Computed values

Calculations on trigonal Ba$_{2}$Fe$_{10}$NiO$_{22}$Sn$_{2}$ (space group P$\bar{3}$m1) with r²SCAN+U shifted to the HSE06 gap yield a n(0) of 2.14, an ion-clamped dielectric constant of 4.58, an index of refraction at 589 nm of 2.23, an optical birefringence (λ → ∞) of 0.075, a birefringence at a wavelength of 589 nm of 0.086 and a photon energy at which the direct absorption coefficient reaches 1 μm⁻¹ of 3.32 eV. With r²SCAN+rVV10 shifted to the HSE06 gap, we obtain for tetragonal Ca$_{4}$ISbTe$_{2}$ (space group I4/mmm) a n(0) of 2.53, an ion-clamped dielectric constant of 6.41, an index of refraction at 589 nm of 2.91, an optical birefringence (λ → ∞) of 0.011, a birefringence at a wavelength of 589 nm of 0.069 and a photon energy at which the direct absorption coefficient reaches 1 μm⁻¹ of 1.98 eV. With r²SCAN+rVV10 shifted to the HSE06 gap, we obtain for Ba3P2O2S6 (space group P-3m1) a n(0) of 2.07, an ion-clamped dielectric constant of 4.30, an index of refraction at 589 nm of 2.14, an optical birefringence (λ → ∞) of 0.112, a birefringence at a wavelength of 589 nm of 0.138 and an Abbe coefficient of 23. Calculations on monoclinic C$_{2}$H$_{2}$N$_{8}$O$_{3}$Pb (space group C2/c) with r²SCAN+rVV10 shifted to the HSE06 gap yield a n(0) of 1.97, an ion-clamped dielectric constant of 3.88, an index of refraction at 589 nm of 2.03, an optical birefringence (λ → ∞) of 0.423, a birefringence at a wavelength of 589 nm of 0.478 and an Abbe coefficient of 22. With r²SCAN shifted to the HSE06 gap, we obtain for orthorhombic GeOSSr (space group Pbcm) a n(0) of 2.15, an ion-clamped dielectric constant of 4.64, an index of refraction at 589 nm of 2.26, an optical birefringence (λ → ∞) of 0.084, a birefringence at a wavelength of 589 nm of 0.110 and an Abbe coefficient of 15. Calculations on monoclinic C$_{11}$H$_{19}$NO$_{8}$ (space group P2$_{1}$) with r²SCAN+rVV10 shifted to the HSE06 gap yield a n(0) of 1.62, an ion-clamped dielectric constant of 2.62, an index of refraction at 589 nm of 1.64, an optical birefringence (λ → ∞) of 0.029, a birefringence at a wavelength of 589 nm of 0.041 and an Abbe coefficient of 36. With r²SCAN shifted to the HSE06 gap, we obtain for Li4GdOsO6 (space group C2) a n(0) of 2.05, an ion-clamped dielectric constant of 4.19, an index of refraction at 589 nm of 2.12, an optical birefringence (λ → ∞) of 0.086, a birefringence at a wavelength of 589 nm of 0.086 and an Abbe coefficient of 17. Calculations on orthorhombic F$_{8}$Pb$_{2}$Zr (space group Pnma) with r²SCAN shifted to the HSE06 gap yield a n(0) of 1.76, an ion-clamped dielectric constant of 3.10, an index of refraction at 589 nm of 1.79, an optical birefringence (λ → ∞) of 0.017, a birefringence at a wavelength of 589 nm of 0.018 and an Abbe coefficient of 48. Calculations on Ba3Sr3Bi2N2 (space group P63/mmc) with r²SCAN shifted to the HSE06 gap with spin–orbit coupling yield a n(0) of 3.04, an ion-clamped dielectric constant of 9.26, an index of refraction at 589 nm of 3.40, an optical birefringence (λ → ∞) of 0.033, a birefringence at a wavelength of 589 nm of 0.009 and a photon energy at which the direct absorption coefficient reaches 1 μm⁻¹ of 1.14 eV. With r²SCAN+U shifted to the HSE06 gap, we obtain for RbFe(SO4)2 (space group P-3) a n(0) of 1.68, an ion-clamped dielectric constant of 2.82, an index of refraction at 589 nm of 1.72, an optical birefringence (λ → ∞) of 0.005, a birefringence at a wavelength of 589 nm of 0.004 and an Abbe coefficient of 20. With r²SCAN+U shifted to the HSE06 gap, we obtain for tetragonal CoO$_{6}$TaTi (space group P4$_{2}$nm) a n(0) of 2.39, an ion-clamped dielectric constant of 5.72, an index of refraction at 589 nm of 2.51, an optical birefringence (λ → ∞) of 0.155, a birefringence at a wavelength of 589 nm of 0.172 and an Abbe coefficient of 16. With r²SCAN shifted to the HSE06 gap, we obtain for orthorhombic Li$_{2}$SO$_{4}$ (lithium sulphate) (space group Cmcm) a n(0) of 1.60, an ion-clamped dielectric constant of 2.56, an index of refraction at 589 nm of 1.61, an optical birefringence (λ → ∞) of 0.013, a birefringence at a wavelength of 589 nm of 0.014 and an Abbe coefficient of 89. As measured, Li2SO4 (P21/c) has a refractive index of 1.465 (at 589 nm, sodium D line) and a size of the birefringence of 0.01 (at 589 nm). With r²SCAN shifted to the HSE06 gap, we obtain for monoclinic CNa$_{2}$O$_{7}$PTl (space group P2$_{1}$/m) a n(0) of 1.66, an ion-clamped dielectric constant of 2.76, an index of refraction at 589 nm of 1.69, an optical birefringence (λ → ∞) of 0.064, a birefringence at a wavelength of 589 nm of 0.062 and an Abbe coefficient of 29. Calculations on rhombohedral CuO$_{24}$P$_{6}$V$_{3}$ (space group R3) with r²SCAN shifted to the HSE06 gap yield a n(0) of 2.24, an ion-clamped dielectric constant of 5.00, an index of refraction at 589 nm of 2.56, an optical birefringence (λ → ∞) of 0.029, a birefringence at a wavelength of 589 nm of 0.019 and a photon energy at which the direct absorption coefficient reaches 1 μm⁻¹ of 2.55 eV. Calculations on RbLi2BN2 (space group I4/mmm) with r²SCAN shifted to the HSE06 gap yield a n(0) of 1.87, an ion-clamped dielectric constant of 3.51, an index of refraction at 589 nm of 1.91, an optical birefringence (λ → ∞) of 0.225, a birefringence at a wavelength of 589 nm of 0.247 and an Abbe coefficient of 34. Calculations on monoclinic C$_{5}$H$_{9}$Cl$_{4}$FeN$_{2}$ (space group P2$_{1}$) with r²SCAN+rVV10 shifted to the HSE06 gap yield a n(0) of 1.71, an ion-clamped dielectric constant of 2.93, an index of refraction at 589 nm of 1.76, an optical birefringence (λ → ∞) of 0.041, a birefringence at a wavelength of 589 nm of 0.042 and an Abbe coefficient of 20. With r²SCAN+U shifted to the HSE06 gap, we obtain for monoclinic Ca$_{2}$O$_{6}$SnV (space group P2$_{1}$/c) a n(0) of 2.06, an ion-clamped dielectric constant of 4.25, an index of refraction at 589 nm of 2.13, an optical birefringence (λ → ∞) of 0.073, a birefringence at a wavelength of 589 nm of 0.083 and an Abbe coefficient of 20. With r²SCAN+rVV10 shifted to the HSE06 gap, we obtain for triclinic AgBrGaI$_{3}$ (space group P1) a n(0) of 2.06, an ion-clamped dielectric constant of 4.25, an index of refraction at 589 nm of 2.14, an optical birefringence (λ → ∞) of 0.052, a birefringence at a wavelength of 589 nm of 0.063 and an Abbe coefficient of 17. With r²SCAN+rVV10 shifted to the HSE06 gap, we obtain for tetragonal As$_{2}$Ge$_{2}$Sr (space group P4$_{2}$mc) a n(0) of 3.48, an ion-clamped dielectric constant of 12.1, an index of refraction at 589 nm of 4.66, an optical birefringence (λ → ∞) of 0.389, a birefringence at a wavelength of 589 nm of 0.757 and a photon energy at which the direct absorption coefficient reaches 1 μm⁻¹ of 1.50 eV. With r²SCAN+rVV10 shifted to the HSE06 gap, we obtain for anti-Ruddlesden-Popper Sr4P2O (space group I4/mmm) a n(0) of 2.51, an ion-clamped dielectric constant of 6.28, an index of refraction at 589 nm of 2.91, an optical birefringence (λ → ∞) of 0.084, a birefringence at a wavelength of 589 nm of 0.295 and a photon energy at which the direct absorption coefficient reaches 1 μm⁻¹ of 1.99 eV. With r²SCAN shifted to the HSE06 gap, we obtain for beta-iron disilicide a n(0) of 4.20, an ion-clamped dielectric constant of 17.6, an index of refraction at 589 nm of 5.97, an optical birefringence (λ → ∞) of 0.096, a birefringence at a wavelength of 589 nm of 0.310 and a photon energy at which the direct absorption coefficient reaches 1 μm⁻¹ of 1.88 eV. Measurements on it find a refractive index of 3.991 and an electronic permittivity of 23 (β). Calculations on α-Eu$_{2}$GeS$_{4}$ with r²SCAN shifted to the HSE06 gap yield a n(0) of 2.37, an ion-clamped dielectric constant of 5.60, an index of refraction at 589 nm of 2.81, an optical birefringence (λ → ∞) of 0.136, a birefringence at a wavelength of 589 nm of 0.341 and a photon energy at which the direct absorption coefficient reaches 1 μm⁻¹ of 2.06 eV. With r²SCAN+rVV10 shifted to the HSE06 gap, we obtain for monoclinic C$_{16}$H$_{16}$N$_{6}$ (space group P2$_{1}$/c) a n(0) of 1.98, an ion-clamped dielectric constant of 3.92, an index of refraction at 589 nm of 2.10, an optical birefringence (λ → ∞) of 0.217, a birefringence at a wavelength of 589 nm of 0.271 and a photon energy at which the direct absorption coefficient reaches 1 μm⁻¹ of 1.91 eV. Calculations on triclinic CaCl$_{2}$I (space group P$\bar{1}$) with r²SCAN+rVV10 shifted to the HSE06 gap yield a n(0) of 1.76, an ion-clamped dielectric constant of 3.11, an index of refraction at 589 nm of 1.84, an optical birefringence (λ → ∞) of 0.273, a birefringence at a wavelength of 589 nm of 0.364 and a photon energy at which the direct absorption coefficient reaches 1 μm⁻¹ of 2.05 eV.